{"formula": "orthorhombic Cs₂PbCdBrCl₅", "sg": "Pmmm", "xc": "DFT-r2SCAN", "density [g/cm³]": 4.165, "mean distance to the nearest neighbour [Å]": 2.919, "lattice constant a [Å]": 5.529, "lattice constant b [Å]": 5.608, "lattice constant c [Å]": 10.83, "mean distance from Br to its 2 nearest neighbours [Å]": 2.804}
{"formula": "L12 HfRh₃", "case": "neutral antisite hafnium on the rhodium sublattice (HfRh), 32-atom cell, Hf-rich growth conditions", "xc": "DFT-r2SCAN", "formation energy [eV]": -1.05}
{"formula": "monoclinic zirconia (001) surface", "case": "thickness t = 7.8 Å", "xc": "DFT (LDA)", "computed band gap [eV]": 3.73, "experiment": "bulk ZrO2 (P21/c): band gap = 5.5 eV"}
{"formula": "rhombohedral calcium hafnium zirconium sulfide Ca₂HfZrS₆", "sg": "R3", "case": "phosphorus-on-sulfur substitution (PS) (site 2 of 2), 1/18 substitution", "xc": "DFT-PBE", "net spin moment of the cell [μB]": 1, "largest spin moment on one atom [μB]": 0.295}
{"formula": "orthorhombic gold indium antimonide Au₃In₃Sb₂", "sg": "Pmm2", "xc": "DFT-PBEsol", "density of states within about 0.4 eV of the Fermi level [states/eV per atom]": 0.404}
{"formula": "monoclinic Ir₂Al₉ intermetallic", "sg": "P2₁/c", "xc": "PET-OMat-S (machine-learned potential)", "formation energy [eV per atom]": -0.51}
{"formula": "hexagonal CoCu intermetallic", "sg": "P6₃/mmc", "xc": "SevenNet-0 (machine-learned potential)", "remark": "without LO-TO splitting", "highest zone-center phonon [cm⁻¹]": 248}
{"formula": "tetragonal lanthanum iridium germanide LaIrGe₃", "sg": "I4mm", "xc": "DFT-PBE", "lattice constant a [Å]": 4.474, "lattice constant c [Å]": 10.17, "density [g/cm³]": 8.954, "mean distance to the nearest neighbour [Å]": 2.610, "shortest distance between two atoms [Å]": 2.420, "experiment": "a = 4.434 Å (single crystal, 300 K, single-crystal X-ray diffraction)"}
{"formula": "In2Al2PAs3", "sg": "R3m", "case": "neutral Al vacancy (next to 1 As and 3 P), 32-atom cell", "xc": "r2SCAN+rVV10", "computed gap between filled and empty levels [eV]": 0.000}
{"formula": "trigonal Hf₂ZrCN₂", "sg": "P3m1", "case": "neutral hafnium vacancy defect (VHf) (next to 3 C and 3 N), 24-atom simulation cell, with respect to the elemental phases", "xc": "DFT-PBEsol", "formation energy [eV]": 5.28}
{"formula": "orthorhombic PtNiCuZn intermetallic", "sg": "Pmm2", "case": "(110) face, thickness t = 4.3 Å", "xc": "DFT-PBE", "mean distance to the nearest neighbour [Å]": 2.564, "distance between the film's outermost nuclei [Å]": 2.507, "shortest distance between two atoms [Å]": 2.492}
{"formula": "2H-gallium(II) sulfide", "case": "nanosheet, number of layers: 3", "xc": "PBE+D3(BJ)", "electron affinity [eV]": 3.91}
{"formula": "hexagonal indium gallium aluminum oxide In₂GaAlO₆", "sg": "P6̄m2", "case": "neutral indium vacancy defect (VIn), 30-atom supercell", "xc": "optB88-vdW", "net spin moment of the cell [μB]": 2.998, "largest spin moment on one atom [μB]": 0.294}
{"formula": "trigonal tungsten molybdenum telluride WMoTe₄", "sg": "P3̄m1", "case": "neutral antisite tungsten on the tellurium sublattice (WTe) (site 2 of 4), 36-atom supercell", "xc": "rev-vdW-DF2", "mean outward shift of the defect site's first shell of neighbours [Å]": -0.258, "largest shift of a host atom [Å]": 0.259}
{"formula": "trigonal Mo₂Se₃Te", "sg": "P3m1", "case": "neutral selenium vacancy defect (VSe) (site 3 of 3), 24-atom simulation cell, with respect to the elemental phases", "xc": "PBE+D3(BJ)", "formation energy [eV]": 3.24}
{"formula": "monoclinic Hf₂S₃Se", "sg": "Cm", "xc": "r2SCAN+D3(BJ)+SOC", "volume [Å³ per atom]": 23.1}
{"formula": "rhombohedral hafnium zirconium niobium nitride Hf₂Zr₂NbN₅", "sg": "R3m", "case": "neutral nitrogen vacancy defect (VN) (next to 3 Hf and 3 Nb), 40-atom supercell", "xc": "DFT-PBE", "density of states within about 0.4 eV of the Fermi level [states/eV per atom]": 0.343}
{"formula": "tetragonal Ca₂Au₂Pb intermetallic", "sg": "P4/mbm", "xc": "DFT (LDA)", "volume [Å³ per atom]": 23.5, "experiment": "volume = 24.72 Å³/atom (293 K, diffraction)"}
{"formula": "orthorhombic IrCuAl₂ intermetallic", "sg": "Cmme", "xc": "DFT-PBE", "density of states within about 0.4 eV of the Fermi level [states/eV per atom]": 0.081}
{"formula": "hexagonal lanthanum silver oxide LaAgO₂ (112̄0) surface", "sg": "P6₃/mmc", "case": "thickness t = 3.8 Å", "xc": "DFT-r2SCAN", "remark": "doubtful: it includes the strain energy of another functional's geometry", "surface energy [J/m²]": 0.68}
{"formula": "tetragonal ZrCuSiAs", "sg": "P4/nmm", "case": "hafnium-on-zirconium substitution (HfZr), 25% Hf doping", "xc": "WC", "density of states within about 0.4 eV of the Fermi level [states/eV per atom]": 0.211}
{"formula": "hexagonal mercuric oxide", "case": "neutral mercury vacancy defect (VHg), 24-atom cell, O-rich growth conditions", "xc": "PBE+D3(BJ)", "formation energy [eV]": 2.39}
{"formula": "C15 TaCo2", "sg": "Fd-3m", "case": "Ni substituting for Co, 1 in 16", "xc": "DFT-PBE", "density of states within about 0.4 eV of the Fermi level [states/eV per atom]": 1.417, "spin polarisation near the Fermi level [%]": -12.22, "largest spin moment on one atom [μB]": 0.377}
{"formula": "Hf2SSeTe2", "sg": "Cm", "xc": "rev-vdW-DF2", "density of states within about 0.2 eV of the Fermi level [states/eV per atom]": 0.121}
{"formula": "orthorhombic cadmium arsenide CdAs (010) surface", "sg": "Pbca", "case": "thickness t = 7.8 Å", "xc": "HSE06@PBE", "electron affinity [eV]": 3.73}
{"formula": "trigonal HgZnSSe", "sg": "P3m1", "case": "neutral sulfur self-interstitial (Sᵢ), 36-atom supercell", "xc": "DFT-PBEsol", "largest shift of a host atom [Å]": 1.106}
{"formula": "Pt10In2AsP", "sg": "Pmmm", "xc": "PET-OMat-S (machine-learned potential)", "shear modulus (Hill average) [GPa]": 57.02, "Young's modulus (Hill average) [GPa]": 155.6, "highest zone-centre vibration of the computed cell [cm⁻¹]": 305.3}
{"formula": "cubic calcium hydride fluoride", "sg": "F4̄3m", "case": "lanthanum-on-calcium substitution (LaCa), 1/8 substitution", "xc": "DFT (LDA)", "remark": "doubtful: it includes the strain energy of another functional's geometry", "substitution energy [eV]": 1.44}
{"formula": "BiSb3Se2Te4", "sg": "Cm", "case": "sheet, 2 layers", "xc": "optB88-vdW", "ionization energy [eV]": 4.91}
{"formula": "hexagonal beryllium zirconium boride BeZrB (112̄0) surface", "sg": "P6̄m2", "case": "thickness t = 5.1 Å", "xc": "PET-MAD-S 1.6 (machine-learned potential)", "surface energy [J/m²]": 3.02}
{"formula": "orthorhombic Au₂Tl₃Ga intermetallic", "sg": "Fmm2", "xc": "DFT-PBE", "density of states within about 0.4 eV of the Fermi level [states/eV per atom]": 0.417}
{"formula": "rock-salt hafnium nitride", "case": "neutral hafnium vacancy defect (VHf), 54-atom supercell", "xc": "DFT-r2SCAN", "remark": "doubtful", "density of states within about 0.4 eV of the Fermi level [states/eV per atom]": 0.236}